Computed values

Pr₂O₂Te (I4/mmm, No. 139) was studied in r2SCAN, where its mean surface energy of the equilibrium shape equals 0.78 J/m², its flatness of the equilibrium shape equals 1.41, its elongation of the equilibrium shape equals 1, its sphericity of the equilibrium shape equals 0.89 and its formation energy of a 5 nm particle equals -2.991 eV per atom.
NiRh₈ (I4/mmm, No. 139) was studied in r2SCAN, where its largest atomic moment equals 0.76 μB, its magnetisation equals 0.00 T, its size of the spin polarisation at Fermi level equals 0.00 % and its lead of parallel spins over the best other order equals -14 meV per magnetic atom.
NaGeB₃ (R-3m, No. 166) was studied in r2SCAN+rVV10, where its calculated least direct gap equals 3.10 eV.
Sc₆Ti₂₀WC₂₆ (Imm2, No. 44) was studied in r2SCAN, where its bulk modulus equals 233 GPa.
ThPd₅Cd₂ (P4/mmm, No. 123) was studied in r2SCAN, where its bulk modulus equals 138 GPa.
Within r2SCAN, Ag3Nb4O12 (Im-3) is found to have a calculated band gap of 0.00 eV.
Within r2SCAN, ScHf₂TaCo₄Sb₄ (P-42m, No. 111) is found to have a volume of 18.0 Å³/atom.
Li₃BS₃ (Pnma, No. 62) was studied in a learned potential, on a structure that the potential relaxed and DFT didn't, where its volume by a learned potential, on a structure that it relaxed and DFT didn't equals 17.69 Å³ per atom, its formation energy by a learned potential, on a structure that it relaxed and DFT didn't equals -1.197 eV per atom and its energy above rivals by a learned potential, on a structure that it relaxed and DFT didn't equals 27 meV per atom. As measured, it has a volume of 18.05 Å³/atom (293 K, diffraction).
A neutral N vacancy in Nb7VN12 (Pm) (N-rich) was studied in r2SCAN, where its formation energy equals 0.39 eV.
Within r2SCAN+U+rVV10, a (0001) slab of TlFe(CO₃)(SeO₃) (R-3, No. 148) is found to have an ionization potential of 5.54 eV.
Within r2SCAN, VWSn (P4/nmm, No. 129) is found to have a largest atomic moment of 1.39 μB, a magnetisation of 0.30 T, a size of the spin polarisation at Fermi level of 1 % and a lead of parallel spins over the best other order of 6 meV per magnetic atom.
Within r2SCAN, LiLa₁₂Sn₂VO₂₄ (R3, No. 146) is found to have a magnetic moment of 0.00 μB/atom.
Within r2SCAN, SrFeGe2 (P21/m) is found to have a density of 5.73 g/cm³, an energy above competing phases of 116 meV/atom, a cohesive energy of 3.87 eV/atom and a states at Fermi level of 0.38 per eV per atom.
ordered Hf₀.₈Ti₀.₂N (I4/m, No. 87) was studied in r2SCAN, where its largest atomic moment equals 0.33 μB, its magnetisation equals 0.04 T, its size of the spin polarisation at Fermi level equals 8 % and its lead of parallel spins over the best other order equals 4 meV per magnetic atom.
Within PBEsol, La₂NiBi (Pnma, No. 62) is found to have a volume of 27.7 Å³/atom.
Ag₂VO₂(AsO₄) (P-1, No. 2) was studied in r2SCAN, where its volume equals 13.1 Å³/atom.
IrHgIn2 (P42/mnm) was studied in r2SCAN+rVV10, where its volume equals 22.1 Å³/atom.
GeS (P21/m) was studied in DD-r2SCANH with spin-orbit coupling, where its excess of the least direct gap over the band gap by DD-r2SCANH equals 0.19 eV.
LuO(OH) (Amm2, No. 38) was studied in r2SCAN, where its bulk modulus equals 125 GPa.
Within the study of a defect (r2SCAN+rVV10, against HSE06's band edges), interstitial H in La4Te3S3 (Pmc21) is found to have a defect's formation energy in mid-gap, under the growth that favours it of 1.04 eV.
Zr₇Sn₂C₆ (P-3m1, No. 164) was studied in r2SCAN, where its calculated band gap equals 0.00 eV.
Within r2SCAN, the (201) surface of ScTi3N4 (Cmmm) (remark: on (201), with the saddle 0.49 eV below the gas) is found to have a barrier to splitting gaseous H2O in r2SCAN of 0.00 eV.
Pb₂InTe₂Br (Cmcm, No. 63) was studied in r2SCAN+rVV10, where its formation energy equals -0.53 eV/atom.
A (210) slab of TiMnFeCo (F-43m, No. 216) was studied in r2SCAN, where its surface energy equals 2.26 J/m2.
LiTa₇O₁₂ (P-31m, No. 162) was studied in r2SCAN, where its density equals 10.54 g/cm³, its energy above competing phases equals 132 meV/atom and its cohesive energy equals 7.12 eV/atom.
BeReON₂H (R3m, No. 160) was studied in HSE06, where its calculated band gap equals 1.14 eV.
The (041) surface of TiGe2 (Cmcm) was studied in PBEsol, where its work function equals 4.64 eV.
Within r2SCAN, K₂Ca₉Ni₆Ru₁₈P₂₄ (Cmm2, No. 35) is found to have a formation energy of -0.91 eV/atom.
A (001) slab of LiTa₅Os₄ (C2/m, No. 12) was studied in r2SCAN, where its surface energy equals 2.55 J/m2.
Within r2SCAN, Ba₂Mg₂Zn₂B₃As₄N₃ (P321, No. 150) is found to have a density of 4.35 g/cm³, an energy above competing phases of 81 meV/atom and a cohesive energy of 4.49 eV/atom.
Within HSE06, CsSr2GdSn12O16 (P3) is found to have a calculated band gap of 2.54 eV.
Within HSE06, SrRuO4 (P-6) is found to have a calculated band gap of 2.44 eV.